[CHGNet 0.3.0 (machine-learned potential)] yttrium phosphide (Fm-3m, no. 225): volume = 22.9 Å³/atom; vs experimental value: volume 22.57 Å³/atom (diffraction)
[PET-OMat-S+D3(BJ) (machine-learned potential)] tantalum pentoxide (Cmmm, no. 65), ε_[001] = +1.5%, uniaxial: volume = 14.2 Å³/atom; vs experimental value: unstrained Ta2O5 (Pmmm): volume 12.73 Å³/atom (diffraction)
[r2SCAN+rVV10] C15 CaPd2: volume = 18.6 Å³/atom
[LDA] Bi8Se3S (P3m1, no. 156): volume = 29.6 Å³/atom
[r²SCAN] In2GaSb3 (I-4m2, no. 119): volume = 33.1 Å³/atom
[PET-OMat-S (machine-learned potential)] In2O (Pn-3m): volume = 22.8 Å³/atom
[GGA-PBE] rutile germanium dioxide, (001) in-plane biaxial strain of +1.6%: volume = 10.0 Å³/atom; vs experimental value: unstrained GeO2 (P42/mnm): volume 9.26 Å³/atom (diffraction)
[WC] lutetium oxyselenide (P-3m1, no. 164): volume = 16.0 Å³/atom
[GGA-PBE] beta-strontium disilicide (I41/amd, no. 141): volume = 22.9 Å³/atom; vs experimental value: volume 22.63 Å³/atom (diffraction)
[SevenNet-0 (machine-learned potential)] Ruddlesden-Popper Sr2ZrO4: volume = 16.0 Å³/atom
[MACE-MPA-0 (machine-learned potential)] indium monosulfide (P63mc, no. 186): volume = 28.0 Å³/atom; vs experimental value: InS (Pnnm): volume 23.29 Å³/atom (diffraction)
[CHGNet 0.3.0 (machine-learned potential)] barium iron niobate (P4/mmm, no. 123), (110) in-plane biaxial strain of -0.8%: volume = 13.9 Å³/atom
[GGA-PBE] PdAgSn8 (C222): volume = 25.6 Å³/atom
[GGA-PBE] In6AlSb7 (R3, no. 146), (0001) in-plane biaxial strain of -2.4%: volume = 34.3 Å³/atom
[PET-OMat-S (machine-learned potential)] In3N2P (P3m1, no. 156): volume = 19.2 Å³/atom
[rigid-ion Morse (force field)] BST50 (Cm, no. 8) (remark: doubtful): volume = 12.4 Å³/atom
[PET-OMAD-S (machine-learned potential)] CdLu2S4 (Fd-3m): volume = 23.5 Å³/atom; vs experimental value: volume 23.41 Å³/atom (diffraction)
[r²SCAN] AuAg2CuIn12 (Pmm2, no. 25), at 1 gigapascals: volume = 24.0 Å³/atom
[PET-OMat-S (machine-learned potential)] CaMnSSe (Cm, no. 8), ε_[100] = -0.8%, uniaxial: volume = 21.6 Å³/atom
[GGA-PBEsol] Cu2NiSn (Amm2, no. 38), (001) in-plane biaxial strain of +2%: volume = 13.5 Å³/atom; vs experimental value: unstrained Cu2NiSn (Fm-3m): volume 13.26 Å³/atom (diffraction)
[CHGNet 0.3.0+D3(BJ) (machine-learned potential)] YScAlN3 (I4mm, no. 107), at 9 gigapascals: volume = 11.2 Å³/atom
[PET-MAD-S 1.6 (machine-learned potential)] TiMoN2 (P-6m2), -1.5% biaxial strain in the (0001) plane: volume = 9.7 Å³/atom
[GGA-PBE] SnGeSi2O8 (Pm): volume = 9.5 Å³/atom
[PET-OMat-S (machine-learned potential)] CoCuSn2 (P-3m1, no. 164): volume = 18.1 Å³/atom
[optB88-vdW] Rb (Im-3m): volume = 71.1 Å³/atom; vs experimental value: volume 88.23 Å³/atom (77 K, diffraction)
[CHGNet 0.3.0 (machine-learned potential)] CaMnF4 (I4/mcm, no. 140): volume = 13.6 Å³/atom
[GGA-PBEsol] MgZnO2 (P-4m2, no. 115): volume = 11.8 Å³/atom
[MACE-MPA-0 (machine-learned potential)] Li2NbBiO6 (R3, no. 146), (0001) in-plane biaxial strain of +2.4%: volume = 13.0 Å³/atom
[SevenNet-l3i5 (machine-learned potential)] GeSnO3 (Amm2): volume = 14.1 Å³/atom
[rSCAN] In2GaPSb2 (P3m1): volume = 29.9 Å³/atom
[MACE-MPA-0 (machine-learned potential)] NbSTe (F-43m): volume = 26.2 Å³/atom
[PET-OMat-S (machine-learned potential)] PdBi (P63/mmc, no. 194): volume = 23.3 Å³/atom; vs experimental value: volume 22.04 Å³/atom (diffraction)